Simulation summary

With MACE-MPA-0 (machine-learned potential), we obtain for K2NaTa3O9 in P-3m1 (-0.8% biaxial strain in the (0001) plane) a volume of 13 Å3/atom. Calculations on Hf2C in No. 164 with PBEsol yield a volume of 16 Å3/atom. Calculations on YTaN2O in P4mm (at 5 GPa) with PET-MAD-S 1.6+D3(BJ) (machine-learned potential) yield a volume of 13 Å3/atom. With HSE12s, we obtain for Ru7Sn3 in C2/m a volume of 15 Å3/atom. With revTPSS, we obtain for tetragonal CsAuBr3 perovskite in I4/mmm a volume of 35 Å3/atom. With rSCAN, we obtain for HfTeF2 in No. 59 a volume of 15 Å3/atom. Calculations on LiAgIn2Se4 in No. 42 with r2SCAN yield a volume of 27 Å3/atom. Calculations on ordered Hg0.5Zn0.5Se in No. 8 (uniaxial strain ∥ [11-20]: -1.5%) with PBEsol (remark: doubtful: it relaxed to a cell whose proportions differ from the given one's by over 8%) yield a volume of 25 Å3/atom. Calculations on ZrV2S4 in No. 8 with MACE-MPA-0 (machine-learned potential) yield a volume of 17 Å3/atom. With PET-OMat-S (machine-learned potential), we obtain for BaAgCu2 in No. 166 a volume of 24 Å3/atom. Calculations on In3Al4As4Bi3 in No. 160 (under an applied pressure of 2 GPa) with r2SCAN yield a volume of 28 Å3/atom. With r2SCAN, we obtain for Mo2As3 in C2/m a volume of 17 Å3/atom. With LDA, we obtain for CaCrRh2 in No. 123 (under an applied pressure of 9 GPa) (remark: doubtful) a volume of 14 Å3/atom. Calculations on calcium silicon nitride in No. 122 with LAK yield a volume of 12 Å3/atom. Experiment gives CaSiN2 (Pbca) a volume of 12.11 Å³/atom (150 K, diffraction). Calculations on MgZn5Se2Te4 in P3m1 (-1.2% biaxial strain in the (0001) plane) with PET-OMat-S (machine-learned potential) yield a volume of 28 Å3/atom. With MS2, we obtain for AgBiTe2 in R-3m (started as P-3m1) a volume of 28 Å3/atom. Experiment gives AgBiTe2 (P-3m1) a volume of 29.89 Å³/atom (diffraction). Calculations on WMn4 in No. 87 with PBEsol yield a volume of 12 Å3/atom. With PBEsol, we obtain for LiZrCoPb in No. 129 a volume of 16 Å3/atom. With r2SCAN, we obtain for Y9Al3SO2 in No. 164 (uniaxial strain ∥ [0001]: +1.5%) a volume of 23 Å3/atom. With r2SCAN+D3(BJ), we obtain for Bi4Sn3O12 in I4/mmm a volume of 14 Å3/atom. Calculations on Ga2GeN in P63/mmc with OFR2 yield a volume of 14 Å3/atom. Calculations on CrFe2Pt in No. 119 with PBEsol (remark: doubtful) yield a volume of 12 Å3/atom. With LDA, we obtain for Cl in Cmce (remark: doubtful: it relaxed to a cell whose proportions differ from the given one's by over 8%) a volume of 22 Å3/atom. Experimentally, it has a volume of 29.05 Å³/atom (diffraction). Calculations on lead(II) telluride in No. 194 (uniaxial strain ∥ [0001]: -1%) with HSE06 yield a volume of 35 Å3/atom. As measured, unstrained PbTe (Fm-3m) has a volume of 33.61 Å³/atom (298 K, diffraction). With r2SCAN, we obtain for MnIn in No. 123 a volume of 18 Å3/atom. Calculations on LaPdSn2 in Cmcm with HSE06 yield a volume of 25 Å3/atom. With r2SCAN, we obtain for Ag2B in No. 71 (under an applied pressure of 4 GPa) a volume of 14 Å3/atom. Calculations on C3H3N7S3 in P-1 with rVV10 yield a volume of 13 Å3/atom. Calculations on B2In3N4P in No. 119 with r2SCAN yield a volume of 13 Å3/atom. With HSE06, we obtain for HfTiNbSn in P4mm a volume of 19 Å3/atom. Calculations on B4NP2Sb in P3m1 with r2SCAN yield a volume of 12 Å3/atom. Calculations on ScSeO in No. 2 with r2SCAN yield a volume of 17 Å3/atom.